At the PBEsol level, Sc2AlGaO6 in R3 shows an E_f of -3.05 eV/atom.
At the PBE level, beta-zinc pyrophosphate shows a V/N of 11.2 Å^3/atom. As measured, Zn2P2O7 (C2/c) has a volume of 10.96 Å³/atom (diffraction).
According to revPBE, Hf3Si3N8 in R3 (+1.12% shear strain between [0001] and [1-100]) has an electron effective mass of 1.01 m_0.
At the SevenNet-0 (machine-learned potential) level, Na2AgCuO4 in Amm2 (+1% biaxial strain in the (100) plane) shows a strain energy of 0.738 meV atom⁻¹ and an average of the two in-plane principal stresses (tension taken as positive) of 0.768 GPa.
According to PBEsol, RhNi2Cu2Al5 in Cm has a minimum distance from Rh to its nearest neighbors of 2.450 Å and a maximum distance from Rh to its first-shell neighbors of 2.879 Å.
According to PBE0, yttrium orthoaluminate in R-3c has a calculated min. direct gap of 7.589 eV.
According to PET-OMat-S (machine-learned potential), MnAgGe in I4/mmm has a lowest ω_opt(Γ) (< 0 if imaginary) of 41.98 cm-1.
According to PBE, ScInAl4N6 in Cm (-3% biaxial strain in the (001) plane) has an electron effective mass of 0.33 m_0.
At the PBEsol level, In3P2Sb in Imm2 shows an E_f of -0.15 eV/atom.
At the PET-OMat-S (machine-learned potential) level, titanium dioxide in Pnma (+2.25% shear strain between [100] and [001]) (remark: without LO-TO splitting) shows a maximum zone-center phonon frequency (no LO-TO splitting) of 977 cm-1. In experiments on unstrained TiO2 (rutile, P42/mnm), the highest zone-centre phonon is 24.78 THz (B2g mode, Raman scattering).
According to HSE06, a two-dimensional structure of GeSn3O4 has a calculated band gap Eg of 3.30 eV.
At the r2SCAN level, Cu2ScGaO4 in Imm2 (on the lattice of Cu2InGaO4) shows a mean distance to the closest neighbouring atom of 1.911 Å and a mean distance between the scandium site and the 6 closest atoms of 2.131 Å.
According to PET-OMAD-S (machine-learned potential), wurtzite ZnS in P63mc (+1% uniaxial strain along [0001], other dimensions held) has a strain energy of 0.850 meV atom⁻¹ and an applied uniaxial stress (σ > 0 for tension) of 1.420 GPa.
According to LDA, VZrSe4 in P-6m2 has a net spin moment of 0.13 μB per atom.
At the r2SCAN level, beta-cobalt shows a D(EF) of 0.628 states/eV per atom, a mean Fermi speed of 5.688 10⁵ m/s, a spin polarisation of the electronic states near the Fermi level of -61.16 % and a max. atomic spin moment ms of 1.961 μB. As measured, Co (cubic close-packed (fcc), nanocrystalline, Fm-3m) has an ordered moment of 1.8 μB (film, 21.6 nm, for Co, 300 K, SQUID magnetometry).
At the mBJ+SOC level, YSeH in P-6m2 (+1.5% biaxial strain in the (0001) plane) shows a calculated min. direct gap of 2.494 eV.
At the LDA+SOC level, 1T-tin diselenide shows a calculated band gap Eg of 0.18 eV. When SnSe2 (P-3m1) is measured, the band gap is 1.2 eV (300 K, optical absorption).
According to HSEsol, CuTe2I in P2_1/c has a calculated band gap Eg of 1.42 eV. In experiments on it, the optical gap is 1.2 eV (single crystal, 298 K, spectral reflectance).
At the LDA level, W3Pt in P2/m shows an electronic DOS in a window of about ±0.2 eV centered on the Fermi energy of 0.774 states/eV per atom.
At the PBEsol level, Ca2TiSnO6 in Amm2 shows an electron effective mass of 1.38 m_0.
According to PBE, GeSi8C3 in Cm (+2% uniaxial strain along [001]) has a maximum distance from C to its first-shell neighbors of 2.007 Å.
According to PBEsol, 2H delafossite copper gallium oxide (remark: without LO-TO splitting) has a maximum zone-center phonon frequency (no LO-TO splitting) of 749 cm-1. As measured, CuGaO2 (rhombohedral delafossite, R-3m) has a highest zone-centre phonon of 729 cm⁻¹ (Raman spectroscopy).
At the PBE level, Na3Cl2I in P-6m2 shows an electron effective mass of 0.38 m_0.
According to LDA, NbSSe in P-6m2 (+1.5% uniaxial strain along [1-100]) has a calculated band gap Eg of 0.00 eV.